Simulation summary

Crystal  Symmetry  System  Method  Remark  Result  experiment
reaction TaBr5* + AlCl3* → AlBrCl3* + TaBr4* on the Al-terminated Al3Ta(110) surface  -  -  harmonic transition-state theory on optB88-vdW//rev-vdW-DF2  the same calculation in rev-vdW-DF2 missed its lab check on barriers; close to its periodic image, so may depend on the cell's size; further bonds break past the saddle  log10 of the forward rate constant in s⁻¹ (200 °C, per site at unit coverages) 6.5; log10 of the forward rate constant in s⁻¹ (300 °C, per site at unit coverages) 7.5; log10 of the forward rate constant in s⁻¹ (400 °C, per site at unit coverages) 8.1; log10 of the backward rate constant in s⁻¹ (300 °C, per site at unit coverages) -0.1  -
gas-phase reaction SeI2 + H2O → SeI(OH) + HI  -  -  transition-state theory on ωB97M(2)//PBE0-D3(BJ)  not checked against measurements; the barrier from the reactants' complex may be much higher  log10 of the rate per molecule in s⁻¹ under 100 Pa of the co-reactant (200 °C) -11.6; log10 of the rate per molecule in s⁻¹ under 100 Pa of the co-reactant (300 °C) -9.2; log10 of the rate per molecule in s⁻¹ under 100 Pa of the co-reactant (400 °C) -7.4  -
indium gallium oxide (amorphous, 3 In per 1 Ga)  -  O atom (bonded to 1 In and 2 Ga at 1.86 to 2.25 Å), quenched sample no. 2, free of defects  LAK on r2SCAN geometries  such values missed their lab check; a learned potential made the glass  quadrupole coupling C_Q of ¹⁷O 3.94 MHz  -
Ru(0001) surface with a 1/4 ML p(2×2) oxygen adlayer in hcp hollow sites  -  Cl atom (in a molecule with no bond to the surface; bonded to 2 F) of intact adsorbed ClF3, adsorbate coverage of 0.99 per nm²  RPBE ΔSCF on r2SCAN+rVV10 geometries  not checked against measurements; partly dissociated, with a bond stretched by over 18%; at best metastable, as a reacted form is lower; a charge-transfer final state, so the main line may lie higher  core-level Cl 2p3/2 binding-energy shift (relative to Cl bonded to 3 F in gaseous ClF3, after adding the adsorbate-free surface's work function) -6.65 eV  -
AlC2Ta3 MAX phase  -  single-crystalline, (10-10) top surface, I ∥ [-12-10], specularity parameter p = 0 at all surfaces  r2SCAN + a Boltzmann size-effect model  not checked against measurements; its bulk resistivity comes from a calculation that missed its lab check  square-wire resistivity at 295 K (5 nm wide) 142 μΩ cm; square-wire resistivity at 295 K (10 nm wide) 84.7 μΩ cm; square-wire resistivity at 295 K (20 nm wide) 54.7 μΩ cm  -
antipolar orthorhombic (Pbca) HfO2 with Gd on 6.25% of the cation sites and Nb on 6.25% of the cation sites  -  stress-free, one quasi-random Hf28Gd2Nb2O64 cell  HSE06 on r2SCAN+rVV10 geometries  not checked against measurements; 4f levels left out  highest filled level relative to the polar Pca21 phase's (aligned at the anions) -0.11 eV; lowest empty level relative to the polar Pca21 phase's (aligned at the anions) -0.07 eV  -
gas-phase reaction SiH3N(C(CH3)(NCH3))(CH3) → SiHN(C(CH3)(NCH3))(CH3) + H2  -  -  r2SCAN-D4//PBE0-D3(BJ)  not checked against measurements  reaction enthalpy at 298 K 116.9 kJ/mol  -
cerium-doped Hf0.5Zr0.5O2 in the polar Pca2_1 phase, Ce on 9.38% of cation sites  -  zero stress, single Zr15Hf14Ce3O64 SQS, homogeneous polarization switching via Pbcm, O ions crossing the cation planes  r2SCAN+rVV10  -  volume per cation site (at the transition state) 33.44 Å³; calculated band gap (at the transition state) 2.33 eV  -
B3V2  Cmcm  -  rev-vdW-DF2  -  volume 8.3 Å³/atom  volume = 8.41 Å³/atom (diffraction)
amorphous Ta2O5 with 4.7×10¹⁴ OH/cm²  -  HfCl4 adsorbed on a full inhibitor layer of acetic acid (bound by AcOH + OH* → C2H3O2* + H2O; 3.9 per nm²), less one molecule per cell,, 1.27 nm² slab cell, gas phase at 10 Pa  transition-state theory on optB88-vdW//r2SCAN+rVV10  not checked against measurements; one patch of a glass that a learned potential made; the slab has a lower form; with estimated vibrations  log10 of the equilibrium fractional coverage by the intact molecule, ignoring reactions (250 °C) 0.0  -
H-terminated Si(111) with one H per top-layer Si atom  -  etch step (*Si)SiH(OH)2 → *SiH + Si(OH)2(g) (Si(OH)2 leaving), 1.15 nm² supercell  rev-vdW-DF2//r2SCAN+rVV10  not checked against measurements  reaction energy (to the adsorbed products, before desorption) 1.31 eV  -
t-O2Zr  -  C interstitial (C_i)  HSE06 hybrid DFT  a further charge may be stable; a lower state may be missing; this method missed its lab check  highest stable charge 4 e; lowest stable charge 0.00 e  -
Cu  Fm-3m  fully relaxed (110)[001] shear deformation  r2SCAN meta-GGA  -  stiffness of the softest long-wavelength acoustic wave (at 14% shear strain) 5.5 GPa; stiffness of the softest long-wavelength acoustic wave (at 17.5% shear strain) -1.3 GPa  -
dangling bond on a Si atom with two Si-Ge bonds and one Si-Si bond near the interface of a HfO2/SiO2 gate stack on Si0.75Ge0.25(001) pseudomorphically strained to Si  -  0.6 Å into the Si0.75Ge0.25 from interface 4, the lower (001) face of Si0.75Ge0.25 against SiO2, total charge +1, reaction: Si-H + H on an anion → bare Si + H2  HSE06 hybrid DFT  one path at one site in one model; an end point may not be fully relaxed; this method missed its lab check  energy of the initial state relative to the neutral dangling bond alone, H2 in the gas and a hole at the valence edge of Si0.75Ge0.25 0.55 eV; energy of the transition state relative to the neutral dangling bond alone, H2 in the gas and a hole at the valence edge of Si0.75Ge0.25 1.03 eV  -
amorphous InGaZnO_x (In/Ga/Zn molar ratio 4/2/3)  -  O atom (bonded to 2 In and 2 Zn at 1.92 to 2.17 Å), quenched sample no. 2, free of defects  LAK on r2SCAN geometries  such values missed their lab check; a learned potential made the glass  quadrupole coupling C_Q of ¹⁷O 0.71 MHz  -
polar orthorhombic (Pca21) HfO2 with Al on 12.5% of the cation sites and compensating vacancies on 3.12% of the O sites, with the dopants clustered on neighbouring sites  -  stress-free, Hf28Al4O62 cell, uniform polarization reversal through the tetragonal structure  r2SCAN meta-GGA  not checked against measurements; the tetragonal structure is distorted  switching barrier 51.9 meV per formula unit; energy of the reversed state relative to the start, with the dopants left in place 39.8 meV per formula unit; spontaneous polarization (half the charge switched along c) 37.3 μC/cm²  -
O_ad on free-standing ML WSi2N4  -  -  rev-vdW-DF2  not checked against measurements  binding energy of the free neutral atom to the sheet (positive if bound) 2.81 eV  -
wurtzite OZn  -  native O interstitial (O_i), charge +1, spin 1/2, about C1 symmetry, nucleus: Zn with 4 O at 1.97 to 1.98 Å, 2.92 Å from the atom with the most spin  HSE06 hybrid DFT  the isotropic part lacks core polarization  principal ⁶⁷Zn hyperfine value (smallest in size) -0.79 MHz; principal ⁶⁷Zn hyperfine value (middle in size) -1.42 MHz; principal ⁶⁷Zn hyperfine value (largest in size) -1.48 MHz  -
NaCl-type AsSc  -  r²SCAN geometry  HSE06 hybrid DFT  -  mean Fermi velocity 7.85 ×10⁵ m/s  -
GaN(0001):H  -  neutral O atom on N's site, fractional H surface coverage 0.75, slab supercell with 1.05 nm² surface area per side  rev-vdW-DF2//r2SCAN+rVV10  r2SCAN+rVV10 missed its lab check; the polar slab has an unscreened field; the reference has a trapped carrier, so it depends on that one's depth  segregation energy from the sixth atomic layer to the second atomic layer (negative if favourable) -0.89 eV; segregation energy from the sixth atomic layer to the fourth atomic layer (negative if favourable) -0.32 eV  -
5-cation-layer free-standing (111) slab of cubic P-43m HfO2  -  at -1.5% biaxial strain, bare, held to its symmetry  r2SCAN on r2SCAN+rVV10 geometries  not checked against measurements; keeps its phase only while its symmetry is held  surface energy (mean of both faces, relative to the equally strained crystal) 1.10 J/m2; energy relative to the bulk monoclinic (P21/c) phase without strain 487.8 meV per cation; vacuum level at the polarization's positive face minus that at its negative face -0.08 eV  -
scission of the Si-N bond of Si(OH)3-N(SiH3)2 (a Si3N4 model cluster) by NH2O⁻ in aqueous solution  -  3 additional explicit water molecules, 1 M etchant, associative mechanism  ωB97M-V/SMD//B3LYP-D4  this method missed its lab check  electronic energy of the reactant complex relative to the separated reactants -97.1 kJ/mol; electronic energy of the first transition state relative to the separated reactants (Si-O forms) -64.7 kJ/mol; electronic energy of the intermediate relative to the separated reactants (adduct) -86.5 kJ/mol; electronic energy of the second transition state relative to the separated reactants (Si-N breaks) -34.6 kJ/mol; electronic energy of the product complex relative to the separated reactants -104.4 kJ/mol  -
wurtzite AlN co-doped with Mg (25% of cation sites) and W (8.33% of cation sites)  -  σ = 0, single SQS configuration, Al32Mg12W4N48  HSE06 hybrid DFT  the same calculation in r2SCAN+rVV10 missed its lab check  electromechanical coupling kt² 11.1 %  -
amorphous InGaZnO_x (In/Ga/Zn molar ratio 1/4/1)  -  O atom (bonded to 1 In and 2 Ga; 2.47 Å from the defect) at an O vacancy holding two H (charge 0; as two H on metals; the missing O was bonded to 3 Ga; nearest metals Ga at 1.8 Å, Ga at 2.0 Å, Ga at 2.4 Å, Ga at 2.8 Å and Zn at 3.2 Å)  r2SCAN meta-GGA  not checked against measurements; a learned potential made the glass; with the core hole its sign may differ  initial-state O 1s binding-energy shift (relative to its element's mean in the defect-free film) -0.15 eV; initial-state O 1s binding-energy shift (relative to the same atom without the defect) 0.04 eV  -